CeNiAl4 (Cmcm): theory against experiment

Band gap. Calculations give 0.00 eV with HSE06 hybrid DFT, 0.00 eV with DFT-LDA, 0.00 eV with DFT (PBE), 0.00 eV with HSEsol+SOC, 0.00 eV with OFR2, 0.00 eV with r2SCAN meta-GGA and 0.00 eV with DFT (PBEsol). Measurements give 0 eV (a metal, no gap).

Volume. Calculations give 17.2 Å³/atom with HSE06 hybrid DFT, 17.74 Å³/atom with DFT (PBE), 17.67 Å³/atom with PET-OMat-S (machine-learned potential), 17.21 Å³/atom with DFT (PBEsol) and 17.67 Å³/atom with r2SCAN meta-GGA. In the lab it is 18.17 Å³/atom (diffraction).